First-principles data

Compound, Symmetry, System, Theory, Result, measured
CsCl-type LaAg, -, -, optB88-vdW, DOS near EF (about ±0.2 eV) 1.234 states/eV per atom; ⟨vF⟩ 4.198 10⁵ m/s; G_VRH 13.91 GPa; isotropic Young's modulus in the Voigt–Reuss–Hill (VRH) scheme 38.40 GPa; elastic stiffness constant C11 62.27 GPa; elastic stiffness constant C12 48.94 GPa, "C11 60.3 GPa (270 K, elastic constant measurement), C12 43.2 GPa (270 K, elastic constant measurement)"
Sr2ZrRuO6, I4/m, "ε_[100] = +1.5%, uniaxial", DFT (LDA), DOS near EF (about ±0.2 eV) 0.303 states/eV per atom; DOS spin polarization near EF -75.59 %; largest local magnetic moment (spin contribution) 1.312 μ_B, -
alpha-CTa2, P-3m1, -, DFT-PBEsol, DOS near EF (about ±0.2 eV) 0.231 states/eV per atom; ⟨vF⟩ 4.478 10⁵ m/s, -
RuFe3Sn4, R3, -, DFT-PBE, DOS near EF (about ±0.2 eV) 0.923 states/eV per atom; DOS spin polarization near EF -62.67 %; largest local magnetic moment (spin contribution) 1.957 μ_B, -